DFT results

hybrid DFT (HSE06) predicts that TlYS$_2$ (R$\bar{3}$m) has a theoretical E$_g$ (direct) of 3.25 eV. hybrid DFT (HSE06) gives AgPbF$_6$ (P$\bar{1}$) a theoretical E$_g$ (direct) of 2.82 eV. When BiS2 (C2/m) is measured, the band gap is 1.1 eV (monoclinic high-pressure phase, powder, UV-Vis-NIR spectroscopy). hybrid DFT (HSE06) predicts that BiS$_2$ (C2/m) has a theoretical E$_g$ (direct) of 1.91 eV and a theoretical band gap with SOC of 1.19 eV. hybrid DFT (HSE06) gives BaVN$_2$ (Cmce) a theoretical E$_g$ (direct) of 1.31 eV and a theoretical band gap with SOC of 1.20 eV. hybrid DFT (HSE06) predicts that RbCu$_2$I$_3$ (Cmcm) has a theoretical E$_g$ (direct) of 3.59 eV and a theoretical band gap with SOC of 3.38 eV. r2SCAN+U predicts that Mg3FeO4 (Pm-3m) has a theoretical E$_g$ (direct) of 2.86 eV. hybrid DFT (HSE06) predicts that AgAlSnTe$_4$ (I$\bar{4}$) has a theoretical E$_g$ (direct) of 1.61 eV. Experiment gives MgGeO3 (Pbca) an optical gap of 5.68 eV (polycrystal, 295 K, diffuse reflectance). hybrid DFT (HSE06) gives ilmenite-type MgGeO$_3$ a theoretical E$_g$ (direct) of 6.08 eV and a theoretical band gap with SOC of 5.94 eV. hybrid DFT (HSE06) predicts that AsS$_5$Br (P1) has a theoretical E$_g$ (direct) of 3.21 eV. hybrid DFT (HSE06) predicts that SrLaZnRuO$_6$ (Pc) has a theoretical E$_g$ (direct) of 2.79 eV. hybrid DFT (HSE06) gives MgMo$_2$O$_4$ (Fd$\bar{3}$m) a theoretical E$_g$ (direct) of 2.62 eV, a density of 5.71 g/cc and an energy above the convex hull of competing phases of 121 meV per atom. hybrid DFT (HSE06) gives Cs$_2$HgSiTe$_4$ (I$\bar{4}$2m) a theoretical E$_g$ (direct) of 1.97 eV. hybrid DFT (HSE06) predicts that K3B6O10Br (R3m) has a theoretical E$_g$ (direct) of 6.70 eV. When Cd0.2Zn0.8S (alloy, F-43m) is measured, the band gap is 3.25 eV (film, 190 nm, optical absorption). hybrid DFT (HSE06) gives ordered Cd$_{0.2}$Zn$_{0.8}$S (Imm2) a theoretical E$_g$ (direct) of 2.95 eV and a theoretical band gap with SOC of 2.94 eV. hybrid DFT (HSE06) predicts that NaV$_3$O$_7$ (C2) has a theoretical E$_g$ (direct) of 2.26 eV. hybrid DFT (HSE06) predicts that Ba$_3$AlF$_9$ (Pnma) has a theoretical E$_g$ (direct) of 8.95 eV. hybrid DFT (HSE06) gives Mg2Sn2As3P (C2) a theoretical E$_g$ (direct) of 1.49 eV and a theoretical band gap with SOC of 1.42 eV. hybrid DFT (HSE06) predicts that AgCuCdSiTe4 (I-4) has a theoretical E$_g$ (direct) of 1.17 eV. hybrid DFT (HSE06) gives GeSiO4 (I-4) a theoretical E$_g$ (direct) of 6.87 eV. hybrid DFT (HSE06) predicts that LiNiMnO$_4$ (Imma) has a theoretical E$_g$ (direct) of 2.55 eV and a density of 4.64 g/cc. When ZrS3 (P21/m) is measured, the smallest direct gap is 2.57 eV (ZrSe3 type, single crystal, E perpendicular to b, optical absorption). r2SCAN+U+rVV10 predicts that ZrS3 (P21/m) has a theoretical E$_g$ (direct) of 1.54 eV. hybrid DFT (HSE06) gives Cs$_2$Rb$_5$O$_2$Br$_3$ (I4/mmm) a theoretical E$_g$ (direct) of 1.92 eV. hybrid DFT (HSE06) predicts that CaLa$_2$GeO$_6$ (R$\bar{3}$) has a theoretical E$_g$ (direct) of 6.56 eV. hybrid DFT (HSE06) gives Ag$_2$Ga$_2$SeS$_3$ (C2) a theoretical E$_g$ (direct) of 2.01 eV, a density of 4.88 g/cc and an energy above the convex hull of competing phases of 4 meV per atom. Measurements on AlN (F-43m) find a smallest direct gap of 5.93 eV (film, spectroscopic ellipsometry). hybrid DFT (HSE06) predicts that AlN (F$\bar{4}$3m) has a theoretical E$_g$ (direct) of 5.55 eV. hybrid DFT (HSE06) predicts that GeSiSe$_3$ (C2/m) has a theoretical E$_g$ (direct) of 1.46 eV and a theoretical band gap with SOC of 1.42 eV. As measured, Cu2HgSiS4 (Pmn21) has a density of 5.218 g/cm³ (wurtz-stannite, 300 K, X-ray). hybrid DFT (HSE06) predicts that wurtz-stannite Cu$_2$HgSiS$_4$ has a theoretical E$_g$ (direct) of 1.69 eV, a density of 5.14 g/cc and an energy above the convex hull of competing phases of -30 meV per atom. When KRuO4 (I41/a) is measured, the density is 3.32 g/cm³. hybrid DFT (HSE06) gives KRuO$_4$ (I4$_1$/a) a theoretical E$_g$ (direct) of 1.79 eV, a theoretical band gap with SOC of 1.62 eV, a density of 3.20 g/cc and an energy above the convex hull of competing phases of 24 meV per atom. Experiment gives PtAs2 (sperrylite, Pa-3) a density of 10.59 g/cm³ (calculated from X-ray cell). hybrid DFT (HSE06) gives PtAs2 (C2/c) a theoretical E$_g$ (direct) of 1.49 eV, a density of 9.56 g/cc and an energy above the convex hull of competing phases of 153 meV per atom. hybrid DFT (HSE06) gives ZrGe$_2$O$_6$ (P$\bar{3}$1m) a theoretical E$_g$ (direct) of 5.50 eV and a theoretical band gap with SOC of 5.32 eV. hybrid DFT (HSE06) gives Ba$_2$Sr$_2$Bi$_2$O (I4/mmm) a theoretical E$_g$ (direct) of 0.97 eV. hybrid DFT (HSE06) gives anti-Ruddlesden-Popper Ba$_4$Sb$_2$O (I4/mmm) a theoretical E$_g$ (direct) of 1.19 eV.